Computed values

RbScO$_{2}$ [P6$_{3}$/mmc, no. 194] by r²SCAN -> atomic volume 16.5 Å³ per atom [lab value: volume 14.63 Å³/atom (diffraction)]
WVTi$_{2}$ [Fm-3m, no. 225] by PBEsol -> atomic volume 15.3 Å³ per atom
Zn2SnTe2Se2 [P2], at 6 GPa by HSE06 -> atomic volume 25.6 Å³ per atom
Zn3Al [Pm-3m] by r²SCAN+SOC -> atomic volume 14.9 Å³ per atom